DFT results

- MoRu$_5$ (P$\bar{6}$m2): mBEEF density of states N(E) averaged over approximately E$_F$ ± 0.4 eV 0.887 states/eV per atom
- TiPdSi (P$\bar{6}$2m), manganese atom occupying a titanium lattice site, on 1 of 9 sublattice sites: r2SCAN+SOC density of states N(E) averaged over approximately E$_F$ ± 0.4 eV 0.578 states/eV per atom, total spin moment m$_s$ of the cell 2.688 μB, largest on-site spin moment 3.884 μB, max. abs. orbital moment on a single atom 0.003 μB
- Hf$_{12}$TiAl$_3$ (P4/mmm), neutral hafnium vacancy defect (site 5 of 5), supercell of 32 atoms: r2SCAN density of states N(E) averaged over approximately E$_F$ ± 0.4 eV 0.963 states/eV per atom
- MoIr3 (P63/mmc): LDA density of states N(E) averaged over approximately E$_F$ ± 0.4 eV 0.657 states/eV per atom
- U$_3$Bi$_4$ (I$\bar{4}$3d), tin atom occupying a bismuth lattice site, doped with 12.5% tin: LDA density of states N(E) averaged over approximately E$_F$ ± 0.4 eV 2.966 states/eV per atom, spin polarisation near the Fermi level 77.31 %, total spin moment m$_s$ of the cell 11.92 μB, largest on-site spin moment 1.866 μB
- B2 IrAl, rhodium atom occupying an iridium lattice site, on 1 of 16 sublattice sites: r2SCAN density of states N(E) averaged over approximately E$_F$ ± 0.4 eV 0.320 states/eV per atom
- Li2CuAs (P-3m1), neutral Cu vacancy, 32-atom cell: PBEsol+D3(BJ) density of states N(E) averaged over approximately E$_F$ ± 0.4 eV 0.112 states/eV per atom
- tau-Co$_{20}$Al$_3$B$_6$: r2SCAN+rVV10 density of states N(E) averaged over approximately E$_F$ ± 0.4 eV 0.870 states/eV per atom, spin polarisation near the Fermi level -52.36 %, largest on-site spin moment 1.539 μB [expt.: ordered moment = 0.6 μB (for Co, thermomagnetic measurement)]
- Ti4PdS8 (C2/m), neutral Pd interstitial, 26-atom cell: BEEF-vdW density of states N(E) averaged over approximately E$_F$ ± 0.4 eV 0.414 states/eV per atom
- La$_4$InCl$_5$ (P$\bar{1}$): PBEsol density of states N(E) averaged over approximately E$_F$ ± 0.4 eV 0.534 states/eV per atom
- Pt5PdCu6 (P2/m): LDA density of states N(E) averaged over approximately E$_F$ ± 0.4 eV 1.037 states/eV per atom
- LaFe$_3$Ge$_2$ (P6$_3$/mmc), neutral nitrogen at an interstitial site, supercell of 36 atoms: r2SCAN+rVV10 density of states N(E) averaged over approximately E$_F$ ± 0.4 eV 0.617 states/eV per atom, spin polarisation near the Fermi level -27.15 %, largest on-site spin moment 2.850 μB
- SrCoGa5 (P4/mmm), Ge substituting for Ga (12-fold site), 1 in 20: rev-vdW-DF2 density of states N(E) averaged over approximately E$_F$ ± 0.4 eV 0.408 states/eV per atom
- Ba$_4$GaO (Pmn2$_1$), neutral barium vacancy defect (13-fold site), supercell of 24 atoms: optPBE-vdW (remark: doubtful: a label or description may not fit the structure that was computed) density of states N(E) averaged over approximately E$_F$ ± 0.4 eV 0.995 states/eV per atom
- MgHfFe$_4$ (F$\bar{4}$3m), osmium atom occupying an iron lattice site, on 1 of 16 sublattice sites: r2SCAN density of states N(E) averaged over approximately E$_F$ ± 0.4 eV 0.772 states/eV per atom, spin polarisation near the Fermi level -38.73 %, total spin moment m$_s$ of the cell 30.09 μB, largest on-site spin moment 2.406 μB
- Ni5SnGe (P4/mmm), As substituting for Ge, 1 in 4: PBEsol (remark: doubtful: the average over energy may be far from the value at the Fermi level itself, and can even change the other way) density of states N(E) averaged over approximately E$_F$ ± 0.4 eV 0.419 states/eV per atom
- Zr6C2N3O (C2/m): HISS density of states N(E) averaged over approximately E$_F$ ± 0.4 eV 0.207 states/eV per atom, excess enthalpy over a mechanical mixture of C2/m Zr$_6$C$_5$O and C2/m Zr$_6$N$_5$O -46.17 meV atom⁻¹
- Hf$_5$N$_4$ (R$\bar{3}$m), tantalum atom occupying a hafnium lattice site (site 1 of 3), on 1 of 20 sublattice sites: PBEsol (remark: doubtful: the average over energy may be far from the value at the Fermi level itself, and can even change the other way) density of states N(E) averaged over approximately E$_F$ ± 0.4 eV 0.431 states/eV per atom
- La7Bi3N2 (I4/mmm): PBEsol density of states N(E) averaged over approximately E$_F$ ± 0.4 eV 0.778 states/eV per atom
- YAuAl (Pnma): v2-sregTM density of states N(E) averaged over approximately E$_F$ ± 0.4 eV 0.527 states/eV per atom
- InGaAl₂Sb₄ (P4̄2m), neutral Sb vacancy (VSb), 32 atoms per supercell: r2SCAN density of states N(E) averaged over approximately E$_F$ ± 0.4 eV 0.367 states/eV per atom
- CuAl$_7$ (P4/mmm), manganese atom occupying a copper lattice site, on 1 of 8 sublattice sites: r2SCAN+rVV10 density of states N(E) averaged over approximately E$_F$ ± 0.4 eV 0.354 states/eV per atom, spin polarisation near the Fermi level -2.07 %, largest on-site spin moment 3.283 μB
- Li3AgGa2Al3 (P-62m): r2SCAN density of states N(E) averaged over approximately E$_F$ ± 0.4 eV 0.266 states/eV per atom
- Mn3Pt (Pm-3m), Ru substituting for Mn, 8.33% Ru: r2SCAN (remark: doubtful) density of states N(E) averaged over approximately E$_F$ ± 0.4 eV 0.941 states/eV per atom, spin polarisation near the Fermi level 12.15 %, largest on-site spin moment 3.370 μB
- Zr$_2$RhNiCu$_2$In$_2$ (P$\bar{4}$m2), neutral zirconium vacancy defect, supercell of 32 atoms: r2SCAN+rVV10 density of states N(E) averaged over approximately E$_F$ ± 0.4 eV 0.585 states/eV per atom
- La$_3$In$_4$Ge (I4/mcm), silicon atom occupying a germanium lattice site, on 1 of 4 sublattice sites: MS-PBEl density of states N(E) averaged over approximately E$_F$ ± 0.4 eV 0.623 states/eV per atom
- SrCu$_2$O$_3$ (P2/m): LDA density of states N(E) averaged over approximately E$_F$ ± 0.4 eV 0.297 states/eV per atom
- LaPdGa2Ge (C2): vdW-DF-C09 density of states N(E) averaged over approximately E$_F$ ± 0.4 eV 0.272 states/eV per atom
- Pt$_2$PdAl (Fmmm), tin atom occupying an aluminum lattice site, on 1 of 8 sublattice sites: r2SCAN density of states N(E) averaged over approximately E$_F$ ± 0.4 eV 0.516 states/eV per atom
- Ti$_2$ZnN MAX phase: SCAN+rVV10 density of states N(E) averaged over approximately E$_F$ ± 0.4 eV 0.491 states/eV per atom
- W (wolfram) (Pm$\bar{3}$n): r2SCAN+SOC density of states N(E) averaged over approximately E$_F$ ± 0.4 eV 0.360 states/eV per atom
- Sr$_6$AgIn (C2/m), neutral antisite indium on the strontium sublattice (13-fold site), supercell of 32 atoms: r2SCAN density of states N(E) averaged over approximately E$_F$ ± 0.4 eV 0.901 states/eV per atom